Calculations on clinocervantite (antimony dioxide) ([100] axis strained uniaxially by -3%) with PET-OMAD-S+D3(BJ) (machine-learned potential) yield a volume per atom of 12.2 Å³ per atom. In the lab, unstrained SbO2 (C2/c) shows a volume of 12.66 Å³/atom (diffraction).

With PBE, we obtain for Sc5Co2C7 (Cmmm) a ΔH_f of -0.32 eV/atom.

Calculations on Ba10As5ClBr4 (R-3m) with PET-OMat-S (machine-learned potential) yield a lowest ω_opt(Γ) (< 0 if imaginary) of 13.83 cm-1.

With PBEsol, we obtain for nickelous oxide (R-3m) (uniaxially strained by +3% along [11-20], zero transverse strain) a highest spin moment of any atom of 1.284 μB, an energy difference ΔE with respect to the unstrained lattice of 7.284 meV/atom and a uniaxial stress σ (positive in tension) of 9.016 GPa. In the lab, unstrained NiO (NaCl type, rhombohedrally distorted, R-3m) shows an ordered moment of 1.8 μB (for Ni).

Calculations on In2AlGaS6 (Cm) with PBE yield an electron band mass of 0.17 mₑ.

With SevenNet-l3i5 (machine-learned potential), we obtain for NbTiN2 (P-6) a ΔH_f of -1.25 eV/atom.

With rVV10, we obtain for Bi8Se3P (P3m1) a density of states N(E) averaged over approximately E_F ± 0.4 eV of 0.555 states/eV per atom.

With PBEsol, we obtain for PbGeSiN4 (Pm) a crystal density of 6.735 g/cc, an average nearest-neighbor distance of 1.872 Å, a lattice parameter along the a axis of 7.778 Å, a lattice parameter b of 3.160 Å, a unit cell dimension c of 8.109 Å and an interaxial angle β in the conventional cell of 115.8 deg.

With GFN1-xTB (tight binding), we obtain for VTiCN (R3m) a volume per atom of 8.7 Å³ per atom.

With LDA, we obtain for TiMoCN (Cm) (-3.6% isotropic strain within the (001) plane) a density of states N(E) averaged over approximately E_F ± 0.4 eV of 0.346 states/eV per atom, an energy difference ΔE with respect to the unstrained lattice of 53.19 meV/atom and a half-trace of the in-plane stress tensor (compression negative) of -23.64 GPa.

With SevenNet-0 (machine-learned potential), we obtain for a 2D sheet of ZrSeTe (+3% in-plane biaxial strain) an energy difference ΔE with respect to the unstrained lattice of 9.384 meV/atom and a mean in-plane 2D stress (positive = tensile) of 1.060 N/m.

With MACE-MPA-0 (machine-learned potential), we obtain for Ti2Nb2VN5 (R3m) (+0.5% biaxial strain in the (0001) plane) a volume per atom of 9.9 Å³ per atom.

With rev-vdW-DF2, we obtain for PtNi3Al4 (Cmmm) (+3% shear strain between [001] and [010]) a density of states N(E) averaged over approximately E_F ± 0.2 eV of 0.370 states/eV per atom.

With LDA, we obtain for Ruddlesden-Popper Sr2HfO4 (I4/mmm) ([100] axis strained uniaxially by +2%) an energy difference ΔE with respect to the unstrained lattice of 5.008 meV/atom and a uniaxial stress σ (positive in tension) of 5.327 GPa.

Calculations on a 2D sheet of CdMgBr4 with HSE06 yield a VBM depth below vacuum of 8.07 eV.

Calculations on Mn3SnC (Pm-3m) with RPBE yield a density of states N(E) averaged over approximately E_F ± 0.2 eV of 0.805 states/eV per atom, a spin polarization near E_F of -34.29 % and a highest spin moment of any atom of 1.154 μB. Measurements on it find an ordered moment of 2.3 μB (cubic antiperovskite, for Mn, 6 K, neutron powder diffraction).